According to r²SCAN, nickel tungsten oxide (NiWO4) in P2/c, #13 ((100)-plane biaxial strain: -1.5%) (remark: not the ground state) has a maximum spin magnetic moment on a single atom of 1.671 μB, an E(ε) − E(0) of 4.445 meV per atom and a mean biaxial stress (tension positive) of -4.499 GPa. In the lab, unstrained NiWO4 (P2/c) shows an ordered moment of 2.25 μB (single crystal, for Ni, single-crystal neutron diffraction).
At the SCAN level, titanium tantalum nitride (TiTa2N) in P4/nmm, #129 shows a calculated electronic band gap of 0.00 eV.
According to MACE-MPA-0 (machine-learned potential), AuCoP in F-43m has an E_f of 0.12 eV atom⁻¹.
According to HSE12s+SOC, cubic perovskite BaMoO3 in Pm-3m has a mean atomic volume of 12.8 Å^3/atom.
At the PBEsol level, ordered K1.5Na0.5Mo0.5W0.5O4 in P3m1, #156 (+0.5% [11-20] uniaxial strain) shows a mean atomic volume of 17.1 Å^3/atom.
At the LDA level, titanium platinum silicide (TiPtSi) in F-43m, #216 (external pressure of 6 GPa) shows a mean atomic volume of 15.8 Å^3/atom.
According to PBEsol, InAl4P4As in R3m (+2% uniaxial strain along [1-100]) has an ε_s of 11.4.
According to SCAN, wurtzite CdS (-2% [0001] uniaxial strain) has an E(ε) − E(0) of 2.118 meV per atom and an axial stress under uniaxial loading (tensile positive) of -1.283 GPa.
At the HSE06 level, LiRbK2OI2 in I4mm shows a calculated electronic band gap of 3.01 eV.
At the PBEsol level, AcSCl in F-43m, #216 ((111)-plane biaxial strain: +0.5%) shows a lowest optical phonon frequency at Γ (imaginary shown as negative) of 156.1 1/cm, an average ε_∞ of 4.849, a direction-averaged n(0) of 2.202 and an optical birefringence (extraordinary minus ordinary) of -0.001.
According to WC, ordered PbTi0.5Hf0.5O3 in P4mm, #99 has a calculated direct band gap of 2.096 eV.
At the HSE06 level, La3Y2LuSe3S3 in Cm, #8 shows a calculated electronic band gap of 0.00 eV.
According to PBEsol, WMoRu2 in Cmmm has a resistivity ρ at 300 K of 13.8 μΩ·cm.
At the PBEsol level, BaSb2O6 in P4/mmm, #123 (remark: without LO-TO splitting) shows a highest optical phonon frequency at Γ of 863 1/cm.
According to PBEsol, β-TeO3 (-1.5% [0001] uniaxial strain) has a calculated direct band gap of 1.445 eV.
At the TASK level, TlGeGaF6 in P3, #143 (remark: doubtful) shows a reciprocal of the direction-averaged inverse hole effective mass of 5.887 m₀.
At the OFR2 level, VMoCu2Al2 in P4mm shows a N(E) within ~0.4 eV of E_F of 0.498 states/eV per atom and a ΔH_mix relative to VCuAl (P4/nmm) and MoCuAl (P4/nmm) of -6.915 meV per atom.
According to PBEsol, Mg4IrCuIn2 intermetallic in P-6m2, #187 has a calculated electronic band gap of 0.00 eV.
At the r²SCAN level, ordered In0.4Al0.6As in I-4m2, #119 shows a lowest optical phonon frequency at Γ (imaginary shown as negative) of 48.47 1/cm, an average ε_∞ of 9.568 and a direction-averaged n(0) of 3.093.
According to HSE06, InBSb2 in P-4m2, #115 (+1.6% strain along [001], no Poisson relaxation) has a calculated electronic band gap of 0.00 eV.
According to SCAN+rVV10, CaMn2Sn2 in I4/mmm (on the lattice of BaMn2Sn2) has a net magnetization of 0.00 μ_B/atom.
At the PBEsol level, CsNaH2 in R3m shows an electron effective mass of 0.40 m₀.
According to PBEsol, SrPtZn intermetallic in P6_3/mmc, #194 has a (ρλ)_c of 23.27 10⁻¹⁶ Ω m², a Poisson's ratio (Voigt–Reuss–Hill average) of 0.320, a longitudinal wave speed c_L in a polycrystal of 3.479 km/s, a shear sound speed (polycrystalline) of 1.792 km/s and a θ_D from elastic constants of 210.7 K.
At the optB88-vdW level, Cu2MnSiSe4 in I-42m, #121 shows a mean atomic volume of 22.1 Å^3/atom.